Simulation summary

scheelite-type LuVO4 in I41/a (+0.75% shear strain between [001] and [100]) was studied in LAK, where its theoretical band gap E_g equals 3.1 eV. In experiments on unstrained LuVO4 (I41/amd), the band gap is 3.79 eV (normal-incidence reflectance maximum). ordered Y2Ga0.5Sc0.5N3 in C2/m, no. 12 was studied in evGW0@r2SCAN, where its theoretical band gap E_g equals 1.4 eV. ordered Hf0.5Zr0.5CoPdZn in P-4m2, no. 115 was studied in HISS, where its theoretical band gap E_g equals 0.0 eV. Rh2I5Br in Cm was studied in HSE, where its theoretical band gap E_g equals 1.8 eV. Within r²SCAN, C4H7I2NS2 in Cc, no. 9 (uniaxial [010] strain of +2.4%) is found to have a theoretical band gap E_g of 2.5 eV. Within HSE, CuBaPS4 in I-4, no. 82 is found to have a theoretical band gap E_g of 3.5 eV. Au in Fm-3m (+1.2% uniaxial strain along [110]) was studied in HSEsol, where its theoretical band gap E_g equals 0.0 eV. In experiments on unstrained Au (Fm-3m), the band gap is 0 eV (a metal, no gap). PtSn3S7Te in R3m, no. 160 (uniaxial [0001] strain of +3%) was studied in HSE, where its theoretical band gap E_g equals 1.2 eV. Within r2SCAN+D3(BJ), HfTiSnS6 in R-3 (+0.75% uniaxial strain along [11-20]) is found to have a theoretical band gap E_g of 0.4 eV. Pb2BaRb2Te4 in C2/m, no. 12 was studied in GGA-PBEsol, where its theoretical band gap E_g equals 0.8 eV. SnAl2ZnN4 in Pm, no. 6 was studied in LDA, where its theoretical band gap E_g equals 0.9 eV. ordered PbSe0.5Te0.5 in P3m1, no. 156 was studied in HISS, where its theoretical band gap E_g equals 1.6 eV. When PbSe0.5Te0.5 (alloy, Fm-3m) is measured, the band gap is 0.3 eV (300 K, optical gap). Rb2ZrClBr5 in I4mm was studied in r2SCAN0, where its theoretical band gap E_g equals 5.0 eV. UOsGa5 in P4/mmm (+3% biaxial strain in the (100) plane) was studied in HSE12, where its theoretical band gap E_g equals 0.0 eV. Within N12-SX, phenanthrene (C14H10) is found to have a theoretical band gap E_g of 3.7 eV. Within r²SCAN, PbGeP2 in I-42d, no. 122 (remark: doubtful: the gap is so narrow that the bands may be crossed or inverted) is found to have a theoretical band gap E_g of 0.1 eV. Within r²SCAN, Sn3VS4Te4 in C2, no. 5 is found to have a theoretical band gap E_g of 0.0 eV. Within HSE06+D3, C4H12Cl6O4Ta2 in P-1, no. 2 is found to have a theoretical band gap E_g of 4.6 eV. GaTi5 in Cmmm, no. 65 (in the Ti5Sn lattice) was studied in r²SCAN, where its theoretical band gap E_g equals 0.0 eV. Within PBEsol+DMFT, CoAu5 in Cmmm, no. 65 (in the Ir5Co lattice) is found to have a theoretical band gap E_g of 0.0 eV. Within PBE0@PBE, cinnabar-type HgSe in P3221 is found to have a theoretical band gap E_g of 2.0 eV. Experimentally, HgSe (F-43m) has a band gap of 0.0 eV (zero-gap material). NiCo2HfO6 in R3 was studied in GGA-PBEsol (remark: doubtful), where its theoretical band gap E_g equals 0.3 eV. C3N in Cmmm, no. 65 was studied in LAK, where its theoretical band gap E_g equals 0.0 eV. Within LDA, Pt7Ni in Fm-3m is found to have a theoretical band gap E_g of 0.0 eV. Within HSE06+D3, C6F8O4 in P-1, no. 2 (uniaxial [100] strain of -1.5%) is found to have a theoretical band gap E_g of 4.4 eV. Within r2SCAN+rVV10, ordered Cd0.2Mg0.8Se0.2Te0.8 in Imm2, no. 44 is found to have a theoretical band gap E_g of 2.3 eV. ordered Li4Sn0.5Ge0.5O4 in Amm2, no. 38 (applied [010]–[001] shear of +4.5%) was studied in DD-RSH-CAM, where its theoretical band gap E_g equals 7.1 eV. Within HSEsol, chalcopyrite SnZnAs2 in I-42d, no. 122 is found to have a theoretical band gap E_g of 0.6 eV. When it is measured, the band gap is 0.7 eV (polycrystal, thermal gap from Arrhenius slope of high-temperature conductivity). Within r²SCAN, SrLi4CS in P-6m2, no. 187 is found to have a theoretical band gap E_g of 0.6 eV. Within HSE, Ni3Sr2O8 in C2/m, no. 12 is found to have a theoretical band gap E_g of 2.3 eV. C8H5NiS5 in P21 was studied in r2SCAN+rVV10, where its theoretical band gap E_g equals 0.3 eV. Within HSE, ZnSr2O3 in P-3m1, no. 164 is found to have a theoretical band gap E_g of 4.0 eV.